Computed values

At the HSE06 hybrid DFT level, CsInI₂ (P4/nmm, #129) shows a formation energy per atom of -1.01 eV per atom.

At the r2SCAN meta-GGA level, rhombohedral germanium telluride shows a cell volume per atom of 28.0 A^3/atom. Measurements on GeTe (Fm-3m) find a volume of 27.16 Å³/atom (diffraction).

According to r2SCAN meta-GGA, Mn₂PdO₄ (Imma, #74) has a computed band gap of 0.00 eV.

According to r2SCAN meta-GGA, Rb₂NaNiF₆ (I4/mmm, #139) (bands: r2scan) has a frontier d-band width W of 2.31 eV, a maximum hopping amplitude t_max of the frontier d bands of 0.029 eV and a spread in frontier d-orbital energies εd of 2.10 eV.

At the r2SCAN+U level, CsCoF4 (P4/mmm) shows a largest atomic magnetic moment of 3.08 μB, a magnetization of 0.00 T and an energy advantage of parallel spin alignment over the best alternative arrangement of -129 meV per magnetic atom.

At the r2SCAN meta-GGA level, Rb₄CoO₂F₃ (P2₁, #4) shows a ρ_calc of 3.84 g/cm3, an energy above the convex hull of competing phases of 80 meV/atom and an atomisation energy per atom of 3.82 eV per atom.

According to AFQMC on cohesion (against r2SCAN+rVV10), TeO₃ (tellurium trioxide) (R3̄c, #167) has a ΔE_coh (AFQMC − DFT) of -0.23 eV per atom.

According to r2SCAN meta-GGA, T2-MgAl₂C₂ has a formation energy per atom of -0.20 eV per atom.

At the r2SCAN+rVV10 level, B₁₁C₅₈N₁₁ (Pm, #6) shows a cell volume per atom of 8.8 A^3/atom.

According to r2SCAN meta-GGA, Rb₃YF₆ (P3̄1c, #163) has a magnetization M of 0.00 μB per atom.

According to r2SCAN+U+rVV10, monoclinic manganese metagermanate has a ρ_calc of 4.94 g/cm3 and an energy above the convex hull of competing phases of 15 meV/atom. Experimentally, MnGeO3 (orthopyroxene (enstatite type), Pbca) has a density of 4.777 g/cm³ (X-ray lattice constants).

According to r2SCAN meta-GGA, Ni₂GaSi₃ (P4̄m2, #115) has a shear modulus of elasticity of 75 GPa and a modulus of elasticity in tension of 194 GPa.

According to r2SCAN+D4, C₂SbH₇ (Pmn2₁, #31) has a computed band gap of 3.88 eV.

At the r2SCAN+D4 level, RhOBr (Pmmn, #59) shows an area-normalized exfoliation energy of 15.8 meV Å⁻² and an electron affinity (EA) of the free-standing layer of 4.98 eV.

At the r2SCAN+rVV10 level, PNS (Cc) shows a formation energy per atom of -0.25 eV per atom.

At the r2SCAN+rVV10 level, hexagonal BaTiS3 (P63/mmc) shows a cell volume per atom of 22.8 A^3/atom. Experimentally, it has a volume of 22.92 Å³/atom (diffraction).

According to r2SCAN+rVV10, CsTlF₄ (P4/mmm, #123) has a magnetization M of 0.00 μB per atom.

At the r2SCAN+U+rVV10 level, MnBr (P21/m) shows a largest atomic magnetic moment of 4.55 μB and a magnetization of 0.00 T.

At the r2SCAN meta-GGA level, K2SnBr6 (P21/c) shows a formation energy per atom of -1.37 eV per atom. When it is measured, the formation enthalpy is -1.398 eV per atom (at 298 K, by solution calorimetry).

According to HSE06 hybrid DFT, LuY₂O₄F (C2/m, #12) has a cell volume per atom of 14.9 A^3/atom.

According to r2SCAN+rVV10, Ti₂Ta₃C₄F (P3̄m1, #164) has a cell volume per atom of 11.3 A^3/atom.

According to r2SCAN meta-GGA, GdIr2B2 (Fddd) has a ρ_calc of 12.74 g/cm3, an atomisation energy per atom of 6.95 eV per atom and a density of states at the Fermi level of 0.44 per eV per atom.

According to r2SCAN meta-GGA, CaFeVO₅ (C2/c, #15) has a magnetization M of 0.00 μB per atom.

At the DFT (PBE) level, Nb₄NiSi (P4/mcc, #124) shows a ρ_calc of 7.88 g/cm3, an energy above the convex hull of competing phases of 16 meV/atom, an atomisation energy per atom of 6.59 eV per atom and a density of states at the Fermi level of 0.93 per eV per atom.

At the r2SCAN meta-GGA level, KAsF4 (P21) shows a formation energy per atom of -2.56 eV per atom.

At the HSE06 hybrid DFT level, Rb₂Pb₂TeSe₂ (C2/c, #15) shows a computed band gap of 1.72 eV.

According to r2SCAN+U, Na₁₁HgMo₄F₂₂ (P1, #1) has a magnetization M of 0.00 μB per atom.

At the HSE06 hybrid DFT level, LaAlH₆ (R3̄m, #166) shows a computed direct band gap of 4.03 eV.

At the r2SCAN meta-GGA level, Ba2CdAs2 (Ibam) shows a cell volume per atom of 32.9 A^3/atom. In experiments on Ba2CdAs2 (Cmc21), the volume is 32.18 Å³/atom (150 K, diffraction).

At the r2SCAN linear response, mean field level, LiRuO₃ (R32, #155) shows a linear-response MFA antiferromagnetic transition temperature T_N of 1036 K.

According to vdW-DF3-opt2, NaGaS₂ (I4̄2d, #122) has a ρ_calc of 2.87 g/cm3.

At the r2SCAN meta-GGA level, Sr2Ni3Sn3O12 (C2) shows a magnetization M of 0.00 μB per atom.